DFT results

crystal, space group, system, theory, result, experiment
BaBi₂Sn, Cmcm, -, DFT-r2SCAN, lattice constant a 4.898 Å; lattice constant b 12.59 Å; lattice constant c 9.170 Å; density 7.918 g/cm³; mean distance to the nearest neighbour 3.305 Å; shortest distance between two atoms 3.187 Å, -
Mg5Rh6Bi, -, "(010) film, about 13 Å thick ({110} on the underlying cubic axes)", DFT-PBEsol, lattice constant a 4.419 Å; lattice constant b 6.235 Å; mean distance to the nearest neighbour 2.662 Å; height between the outermost atoms 11.41 Å, -
Al₈CaSr₃, R3m, "K-for-Sr substitution (KSr) (next to 12 Al, 3 Ca and 1 Sr), 1 in 12", DFT-r2SCAN, lattice constant a 5.793 Å; lattice constant c 28.38 Å; mean distance from the doped site to its 16 nearest neighbours 3.443 Å; change in volume per atom 0.202 %, -
triiron boride, Pnma, -, DFT-PBEsol, lattice constant a 5.245 Å; lattice constant b 6.522 Å; lattice constant c 4.320 Å; density 8.016 g/cm³; mean distance to the nearest neighbour 2.044 Å; shortest distance between two atoms 2.031 Å, "a = 5.43, b = 6.66, c = 4.45 Å (polycrystal, X-ray and electron diffraction, on the paper's own axes); Fe3B (tetragonal, I-4): density = 7.3 g/cm³ (theoretical density)"